Calculated properties

ordered Mg0.5Zn0.5O (R-3m), -2% uniaxial strain along [0001]; HSE06@PBE; theoretical smallest direct gap 4.935 eV [expt.: Mg0.5Zn0.5O (alloy, P63mc): band gap = 4.5 eV (film)]
AlB5N6 (Amm2); HSE06 hybrid DFT; theoretical smallest direct gap 4.396 eV
TiN (Fm-3m), on the lattice of InN; DFT (PBEsol) (remark: without LO-TO splitting); highest phonon wavenumber at q = 0 (without LO–TO splitting) 188 1/cm
Ti3Sn (Cmcm), +1% uniaxial strain along [010]; r2SCAN meta-GGA; atomic volume 17.9 Å³ per atom
Tm3Ni4Ge4 (Immm); DFT (PBE); lattice parameter along the a axis 3.737 Å; b-axis lattice constant 4.105 Å; c-axis lattice parameter 24.30 Å
Al4P3N (P-43m); GFN1-xTB (tight binding); Hill-averaged shear modulus G_H 35.76 GPa; isotropic Young's modulus in the Voigt–Reuss–Hill (VRH) scheme 92.33 GPa; elastic stiffness c11 107.3 GPa; elastic stiffness c12 56.76 GPa; elastic stiffness c44 45.14 GPa; ν (Hill average) 0.291
Cd3Se2Te (P3m1), +1.2% shear strain between [1-100] and [11-20]; DFT (PBE) (remark: doubtful: the gap is so narrow that the bands may be crossed or inverted); theoretical smallest direct gap 0.033 eV
Li2PbNAs (P4/mmm); DFT (PBE) (remark: without LO-TO splitting); highest phonon wavenumber at q = 0 (without LO–TO splitting) 512 1/cm
ordered GaSe0.5S0.5 (P-3m1), P-3m1 order with 0% unlike pairs; MACE-MPA-0+D3(BJ) (machine-learned potential); ΔE relative to the P-6m2 configuration -4.118 meV atom⁻¹
B2 W0.5Mo0.5 (Pm-3m); DFT (PBE); atomic volume 16.0 Å³ per atom
Mn2GaSi (Pmn2_1), no spin; AM05; density of states within about 0.2 eV of the Fermi energy 1.472 states/eV per atom
Ca2CuBiO4 (P4/mmm); r²SCAN+D3(BJ) (remark: doubtful: it includes the strain energy of another functional's geometry); E_f -1.77 eV/atom